DFT results

We ran DFT-r2SCAN on TaRh6Sb (space group Pmma) and found that its calculated band gap is 0.0 eV.
We ran DFT-HSE06 on Sc2(SeO3)3 (space group P63/m) and found that its calculated band gap is 5.8 eV.
When Cu2NiCl6 (space group C2/m) is calculated with r2SCAN+U, the calculated band gap is 0.7 eV.
When Ba2LaAg2 (space group Cmmm) is calculated with DFT-r2SCAN, the calculated band gap is 0.0 eV.
When CaLuAgTe3 (space group Pnma) is calculated with an optimally tuned hybrid with spin-orbit coupling, the calculated band gap is 1.5 eV.
We ran DFT-r2SCAN on LaAuRuO4 (space group P21/m) and found that its calculated band gap is 0.0 eV.
When BiMnO3 (space group C2/c) is calculated with r2SCAN+U, the calculated band gap is 0.3 eV. Measurements on it find a band gap of 0.9 eV (monoclinic distorted perovskite, powder, soft X-ray emission and absorption).
We ran DFT-HSE06 on CsTl2Fe3O6 (space group P321) and found that its calculated band gap is 3.4 eV.
We ran DFT-HSE06 on rocksalt MgSe (space group Fm-3m) and found that its calculated band gap is 2.6 eV. As measured, MgSe (zinc blende, F-43m) has a band gap of 4.05 eV (300 K).
When TaB6 (space group R-3m) (no spin) is calculated with DFT-r2SCAN, the calculated band gap is 0.0 eV.
We ran DFT-r2SCAN on Ni2VSi (space group P6_3/mmc) and found that its calculated band gap is 0.0 eV.
When YVO4 (space group Cmc2_1) is calculated with DFT-r2SCAN, the calculated band gap is 2.2 eV. Measurements on YVO4 (I41/amd) find an optical gap of 4.0 eV (absorption edge, approximate).